Experiment gives As (R-3m) a density of 5.73 g/cm³ (gray arsenic (α)) and a = 3.761, c = 10.541 Å (x-ray analysis). At the PBE level, α-As shows a density of 5.503 g/cm^3, an average distance from each atom to its closest neighbor of 2.556 angstrom, an a-axis length of 3.818 angstrom, a lattice parameter c of 10.75 angstrom and an average of the 3 shortest interatomic distances from the As site of 2.556 angstrom. According to PBE0, O9Pb3Ti2Zr (No. 99) has a calculated smallest valence-to-conduction band gap at the same k-point of 4.611 eV. At the GFN1-xTB (tight binding) level, 3R-WS2 (R3m) (-4.5% biaxial strain in the (0001) plane, other dimensions held) shows an E_strain of 58.51 meV atom⁻¹ and a ⟨σ_∥⟩ (tension positive) of -13.60 GPa. Experimentally, Au2P3 (C2/m) has a volume of 18.77 Å³/atom (diffraction). At the PBEsol level, Au2P3 (C2/m) shows a cell volume per atom of 19 Å³/atom. Experiment gives BF4Na (Cmcm) a formation enthalpy of -1844.7 kJ/mol (298 K). According to PBE, ferruccite (BF4Na) (No. 63) (remark: doubtful: it includes the strain energy of another functional's geometry) has an E_form of -2.9 eV per atom. At the PBE+D3 level, ordered Ge0.2Si0.8C (No. 156) (+1% biaxial strain parallel to (0001), zero out-of-plane strain) shows a reciprocal of the direction-averaged inverse hole effective mass of 0.584 m_0. According to MACE-MPA-0 (machine-learned potential), AlLiLu4S8 (No. 216) has a bulk modulus K of 57 GPa. According to rev-vdW-DF2, SSe5Sn6 (No. 38) (biaxially strained by -2% in the (001) plane) has an E_strain of 8.232 meV atom⁻¹ and a ⟨σ_∥⟩ (tension positive) of -2.526 GPa. At the r²SCAN level, C2SiTi (No. 156) shows a bulk modulus K of 192 GPa. At the PBEsol level, CaSnPbCl6 (P312) (+1.2% biaxial strain in the (0001) plane) shows a cell volume per atom of 29 Å³/atom. At the PBE level, LaFe3Si2 (P6/mmm) (no spin) shows an a-axis length of 5.346 angstrom, a density of 6.851 g/cm^3 and an average distance from each atom to its closest neighbor of 2.475 angstrom. According to PBEsol, WMoSSe3 (P3m1) has a calculated smallest valence-to-conduction band gap at the same k-point of 1.485 eV. At the MACE-MPA-0 (machine-learned potential) level, AlO6Sr2Ta (No. 123) shows a cell volume per atom of 12 Å³/atom. According to PBEsol, n = 3 Ruddlesden–Popper O10Sr4Ti3 (+1.6% strain applied along the [100] axis) has a calculated smallest valence-to-conduction band gap at the same k-point of 2.117 eV. According to PBE, Ga4HfTa (No. 47) has an E_form of -0.1 eV per atom. According to RPBE, Al (Fm-3m) has an electronic density of states at the Fermi level N(E_F) of 0.407 states/eV per atom and a mean Fermi velocity ⟨v_F⟩ of 14.41 10⁵ m/s.